When KLiSnN2 in P-4m2 ((100) biaxial strain, ε = +1%) is calculated with DFT (PBEsol), the atomic volume is 17.3 Å³ per atom. Measurements on NiS (P63/mmc) find a volume of 13.60 Å³/atom (diffraction). We ran DFT (PBE) on α-nickel(II) sulfide (starting from the P-3m1 structure) and found that its atomic volume is 13.4 Å³ per atom. We ran DFT (r2SCAN) on ordered Ca0.5Sr0.5SnO3 in Fm-3m and found that its atomic volume is 13.2 Å³ per atom. When HfTiZr2O8 in I-42m (+2% biaxial strain in the (100) plane) is calculated with PET-OMAD-S+D3(BJ) (machine-learned potential), the atomic volume is 10.9 Å³ per atom. When Sr4MoFe3O12 in P4/mmm (+3% strain applied along the [100] axis) is calculated with PET-OMat-S (machine-learned potential), the atomic volume is 12.6 Å³ per atom. When ordered Ge0.5Sn0.5O in Cmc21 is calculated with DFT-LDA, the atomic volume is 15.2 Å³ per atom. We ran DFT (r2SCAN) on Pb2HfSnO6 in P4/mmm (under an applied pressure of 20 GPa) and found that its atomic volume is 12.6 Å³ per atom. When MnCoPd3Ni3 in P-4m2 (+3% biaxial strain in the (100) plane) is calculated with DFT (PBEsol), the atomic volume is 12.6 Å³ per atom. When L11 PtCu in R-3m is calculated with vdW-DF-cx, the atomic volume is 13.5 Å³ per atom. When Y3TaO7 (C2221) is measured, the volume is 13.17 Å³/atom (diffraction). We ran MACE-MPA-0 (machine-learned potential) on Y3TaO7 in Cmcm and found that its atomic volume is 13.6 Å³ per atom. We ran PET-OMat-S (machine-learned potential) on Ba2PTaS6 in R-3 and found that its atomic volume is 23.2 Å³ per atom. Experimentally, PdTi (Pm-3m) has a volume of 16.08 Å³/atom (diffraction). We ran EAM (force field) on B2 PdTi and found that its atomic volume is 16.8 Å³ per atom. We ran DFT (PBE) on Pb2ZrTiO6 in Amm2 and found that its atomic volume is 14.4 Å³ per atom. We ran DFT (PBEsol) on Zr6AlSb in C2/m (+2% biaxial strain in the (001) plane) and found that its atomic volume is 21.4 Å³ per atom. We ran PET-MAD-S 1.6+D3(BJ) (machine-learned potential) on GaBNAs in P-6m2 (at 1.5 GPa) and found that its atomic volume is 16.4 Å³ per atom. As measured, KAlO2 (Pbca) has a volume of 14.35 Å³/atom (diffraction). When KAlO2 (potassium aluminate) in Fd-3m is calculated with PET-MAD-S 1.6 (machine-learned potential), the atomic volume is 15.9 Å³ per atom.